Computed values

Formula  Symmetry  System  Functional  Remark  Result  experiment
YInN2  P3m1, no. 156  -  DFT (PBE)  -  electron effective mass 0.13 m_e  -
Ga3N2P  P3m1, no. 156  -  RPBE  -  formation energy -0.21 eV/atom  -
SrTiO3 (strontium titanium oxide)  P4mm, no. 99  +0.8% isotropic strain within the (001) plane  MACE-MPA-0 (machine-learned potential)  without LO-TO splitting  highest zone-center phonon 539 cm-1  unstrained SrTiO3 (cubic perovskite, Pm-3m): highest zone-centre phonon 544 cm⁻¹ (single crystal, 300 K, infrared ellipsometry)
W2Mo2S3Te5  Pm  -0.75% uniaxial strain along [100]  PBE+D3(BJ)  -  volume 21.8 Å³/atom  -
PdPtNi2Si4  Pm, no. 6  -  r2SCAN meta-GGA  -  density 8.157 g/cm³; mean distance to the nearest neighbour 2.343 Å; lattice constant a 5.376 Å; lattice constant b 3.442 Å; lattice constant c 5.844 Å; β of the conventional cell 90.05 °  -
Ba3Eu2Hg5Sn  P-6m2, no. 187  -  PBE+U  -  largest spin moment on one atom 6.790 μB  -
CsBaI3  Pm-3m, no. 221  -  AM05  -  bulk modulus 16 GPa  -
zinc-blende ZnSe  F-43m  -3% biaxial strain in the (001) plane  PET-MAD-S 1.6 (machine-learned potential)  -  energy relative to the unstrained cell 10.88 meV/atom; mean in-plane stress, positive in tension -2.631 GPa  -
RuIrAgCu  P3m1  -  DFT-LDA  -  computed band gap 0.00 eV  -
FeMnCdPb  P4mm, no. 99  external pressure of 3 GPa  DFT (PBEsol)  -  change in volume -3.364 %  -
ordered In0.75Al0.25P  Amm2, no. 38  +1% uniaxial strain parallel to [010]  DFT (PBE)  -  longest distance from Al to its first shell of neighbours 2.457 Å; mean transverse strain -0.267 %  -
Lu3Fe11C4  P6/mmm  -  DFT (PBE)  -  lattice constant a 5.032 Å; lattice constant c 9.482 Å  -